1. Sb4Se3TeS2 (Pm): DFT-LDA volume 25.8 Å³ per atom
2. Pt (Fm-3m): DFT (PBEsol) volume 15.0 Å³ per atom [experiment: volume 15.09 Å³/atom (diffraction)]
3. ordered Zn3Al0.5Ga1.5O6 (Pm): SevenNet-l3i5 (machine-learned potential) volume 11.4 Å³ per atom
4. YAlO3 (yttrium orthoaluminate) (R-3c): MS2 volume 10.1 Å³ per atom [experiment: YAlO3 (P63/mmc): volume 12.34 Å³/atom (diffraction)]
5. Cd6SeSTe4 (Cm): PET-OMat-S (machine-learned potential) volume 33.4 Å³ per atom
6. ordered Hf0.5Zr0.5O2 (P21): MACE-MPA-0 (machine-learned potential) volume 12.0 Å³ per atom
7. Si6C3SnGe2 (Cm): DFT (PBE) volume 16.9 Å³ per atom
8. FeOCl-type titanium nitride bromide: DFT-LDA volume 17.3 Å³ per atom [experiment: volume 18.26 Å³/atom (diffraction)]
9. Cu-Zn-Pd compound Cu3Zn2Pd (P-3m1): revPBE volume 13.7 Å³ per atom
10. Rb2TeSe4 (C2/m): SevenNet-0 (machine-learned potential) volume 35.0 Å³ per atom
11. ferroelectric lithium niobate (R3c): PET-OMat-S (machine-learned potential) volume 11.1 Å³ per atom [experiment: volume 10.62 Å³/atom (293 K, diffraction)]
12. vanadium ruthenium cobalt germanide (V2RuCoGe2) (Pmn21): DFT (PBEsol) volume 13.3 Å³ per atom
13. ordered Ge0.5Si0.5O2 (C2221): r2SCAN meta-GGA volume 15.3 Å³ per atom
14. ordered Fe3NiAs0.5P1.5 (Pm): MACE-MPA-0 (machine-learned potential) volume 11.3 Å³ per atom
15. ZrSSe (P3m1): MACE-MPA-0+D3(BJ) (machine-learned potential) volume 23.4 Å³ per atom
16. Ag-Ir compound AgIr (P4/mmm): DFT (PBEsol) volume 15.3 Å³ per atom
17. ordered Ta0.5Nb0.5N (P-6): DFT (PBEsol) volume 11.2 Å³ per atom
18. zinc-blende copper(I) chloride (F-43m): GFN1-xTB (tight binding) volume 20.9 Å³ per atom [experiment: volume 19.90 Å³/atom (diffraction)]
19. Mg-Al compound MgAl2 (Cmmm): DFT (PBE) volume 18.3 Å³ per atom
20. Sc6B2TlSn (Fm-3m): DFT-LDA volume 19.0 Å³ per atom
21. Se2S (C2): DFT-LDA volume 21.8 Å³ per atom
22. GeSb2Te4 (GST124) (R3m): rev-vdW-DF2 volume 31.2 Å³ per atom
23. TiMo (Cmmm): SevenNet-0 (machine-learned potential) volume 16.1 Å³ per atom
24. Ti4Ni4Ge2PtSi (Pm): SevenNet-l3i5 (machine-learned potential) volume 14.0 Å³ per atom